DFT results

Crystal  Symmetry  Method  Result  observed
In$_{2}$GaAlAs$_{4}$  Pm  PET-OMat-S (machine-learned potential)  formation energy -0.31 eV per atom  -
NaHSeO$_{4}$  P2$_{1}$/c  DFT (r2SCAN)  V/N 12.8 Å³/atom  volume 13.01 Å³/atom (diffraction)